Calculated properties

* CsCl-type RuGa, (110) in-plane biaxial strain of +2%: LDA (remark: without LO-TO splitting) highest optical phonon frequency at Γ 234 cm-1
* tetragonal Pt2Si: PET-MAD-S 1.6 (machine-learned potential) (remark: doubtful; without LO-TO splitting) highest optical phonon frequency at Γ 323 cm-1
* TiRuNiSi2 in I-4m2: GGA-PBEsol (remark: without LO-TO splitting) highest optical phonon frequency at Γ 564 cm-1
* wurtzite BP: GGA-PBEsol (remark: without LO-TO splitting) highest optical phonon frequency at Γ 808 cm-1; vs lab value: BP (zinc blende, F-43m): highest zone-centre phonon = 794 cm⁻¹ (300 K, Raman scattering)
* NbTaMo2 in Fm-3m: PET-OMAD-S (machine-learned potential) (remark: without LO-TO splitting) highest optical phonon frequency at Γ 241 cm-1
* Ta2AgAl5 in P4/mmm: GGA-PBEsol (remark: without LO-TO splitting) highest optical phonon frequency at Γ 321 cm-1
* Hg4SeTe3 in P-4m2: PET-OMAD-S (machine-learned potential) (remark: without LO-TO splitting) highest optical phonon frequency at Γ 146 cm-1
* Lu3InP in Pm-3m: GGA-PBEsol (remark: without LO-TO splitting) highest optical phonon frequency at Γ 421 cm-1
* VTaB2 in P-6m2: GGA-PBEsol (remark: without LO-TO splitting) highest optical phonon frequency at Γ 730 cm-1
* anatase (TiO2), external pressure of 1.5 GPa: GGA-PBEsol (remark: without LO-TO splitting) highest optical phonon frequency at Γ 627 cm-1; vs lab value: TiO2 (anatase, I41/amd) at ambient pressure: highest zone-centre phonon = 639 cm⁻¹ (powder, Raman)
* TiMoC in P3m1: GGA-PBEsol (remark: without LO-TO splitting) highest optical phonon frequency at Γ 674 cm-1
* HfZr2N3 in P-3m1: SevenNet-0 (machine-learned potential) (remark: without LO-TO splitting) highest optical phonon frequency at Γ 489 cm-1
* purple plague (AuAl2) in Fm-3m: GGA-PBEsol (remark: without LO-TO splitting) highest optical phonon frequency at Γ 264 cm-1
* delafossite CuGaO2, external pressure of 2.5 GPa: GGA-PBEsol (remark: without LO-TO splitting) highest optical phonon frequency at Γ 718 cm-1; vs lab value: CuGaO2 (rhombohedral delafossite, R-3m) at ambient pressure: highest zone-centre phonon = 729 cm⁻¹ (Raman spectroscopy)
* hcp Re in P6_3/mmc: r²SCAN (remark: without LO-TO splitting) highest optical phonon frequency at Γ 116 cm-1
* NbFeAs in F-43m: LDA (remark: without LO-TO splitting) highest optical phonon frequency at Γ 293 cm-1
* GaAl2BN4 in I-42m: PET-MAD-S 1.6 (machine-learned potential) (remark: without LO-TO splitting) highest optical phonon frequency at Γ 797 cm-1
* hexagonal ZnTe in P6_3mc, external pressure of 3 GPa: GGA-PBEsol (remark: without LO-TO splitting) highest optical phonon frequency at Γ 199 cm-1; vs lab value: ZnTe (zinc blende, F-43m) at ambient pressure: highest zone-centre phonon = 177 cm⁻¹ (single crystal, 300 K, off-resonance Raman)
* GaAl2N3 in I4/mmm: GGA-PBEsol (remark: without LO-TO splitting) highest optical phonon frequency at Γ 708 cm-1
* β-Sn in I41/amd, +1.5% biaxial strain in the (001) plane: GGA-PBEsol (remark: without LO-TO splitting) highest optical phonon frequency at Γ 121 cm-1; vs lab value: unstrained Sn (β-Sn, I41/amd): highest zone-centre phonon = 132.5 cm⁻¹ (Γ5 mode, neutron scattering)
* rock-salt SnTe in Fm-3m, external pressure of 6 GPa: GGA-PBE (remark: without LO-TO splitting) highest optical phonon frequency at Γ 67 cm-1; vs lab value: SnTe (rock salt, Fm-3m) at ambient pressure: zone-centre TO phonon = 3.2 meV (4 K)
* NbIr3 in Pm-3m: PET-OMAD-S (machine-learned potential) (remark: without LO-TO splitting) highest optical phonon frequency at Γ 164 cm-1
* CuAl in Pm-3m: GGA-PBEsol (remark: without LO-TO splitting) highest optical phonon frequency at Γ 256 cm-1
* Lu in P63/mmc, +2% uniaxial strain along [0001], other dimensions held: GGA-PBEsol (remark: without LO-TO splitting) highest optical phonon frequency at Γ 117 cm-1